DFT results

With PBEsol, we obtain for CsInBr3 (Imm2) a volume per atom of 43.3 Å^3/atom.

Calculations on CoIr5 (P4/mmm) with MACE-MPA-0 (machine-learned potential) yield a volume per atom of 13.9 Å^3/atom.

As measured, AgInSe2 (I-42d) has a volume of 27.00 Å³/atom (diffraction). Calculations on chalcopyrite AISe (I-42d) with r²SCAN+SOC yield a volume per atom of 28.1 Å^3/atom.

In the lab, unstrained ZrB2 (P6/mmm) shows a volume of 10.18 Å³/atom (diffraction). With r²SCAN, we obtain for AlB2-type zirconium boride (ε_biax = -0.5% in the (10-10) plane) a volume per atom of 10.2 Å^3/atom.

With r²SCAN, we obtain for Ca2SSe (P4/mmm) a volume per atom of 24.7 Å^3/atom.

With r²SCAN, we obtain for Al7P2As3Sb2 (R3m) a volume per atom of 23.9 Å^3/atom.

Calculations on Na2SrPbI6 (R3) with r²SCAN yield a volume per atom of 42.1 Å^3/atom.

Calculations on CaCd2O3 (P-3m1) with PBEsol yield a volume per atom of 13.1 Å^3/atom.